HfNb5C4 in C2/m, (100) surface, 13.2 Å film; HSEsol; density of states N(E) averaged over approximately EF ± 0.2 eV: 0.400 states/eV per atom
As2Co2Ni3, thin (010)-oriented layer, film thickness ~11 Å, plane indexed on the ordered lattice, Fe replacing the outermost Co atoms; DFT (PBEsol); mean nearest-neighbour (NN) spacing: 2.297 Å; thickness t measured between outermost atomic centres: 10.36 Å; substituent–host NN distance in the slab: 2.303 Å
(110) ordered Mg0.5Zn0.5Pd surface in P4/mmm, t_film = 8.3 Å; DFT (LDA) (remark: doubtful: it includes the strain energy of another functional's geometry); surface energy per unit area: 1.7 J m-2
HgGaSbTe in R3m, (11-20) surface, 8.9 Å film; DFT (r2SCAN); E_vac − E_VBM: 5.0 eV
B20 RuGe in P213, Cd substituting for Ru, 1 in 16; revPBE0 (remark: doubtful); calculated widest gap in the density of states around EF: 1.151 eV; calculated energy gap between occupied and unoccupied states: 1.151 eV [measured: undoped RuGe (B20 cubic, P213): band gap 0.15 eV (ceramic, electrical resistivity)]
(100) AgF4Pd surface in C2/m, t_film = 3.6 Å; SOGGA; work function φ: 6.2 eV
CoCu2Sc3 in Cmmm, neutral Sc vacancy (8-fold site), cell size N_atoms = 24; DFT (PBEsol); density of states N(E) averaged over approximately EF ± 0.4 eV: 0.804 states/eV per atom; net spin magnetization integrated over the cell: 0.000 μB; maximum site-projected spin moment: 0.000 μB
BaSrPd2P2 in P-3m1, (11-20) surface, 4.1 Å film; HISS; work function φ: 2.5 eV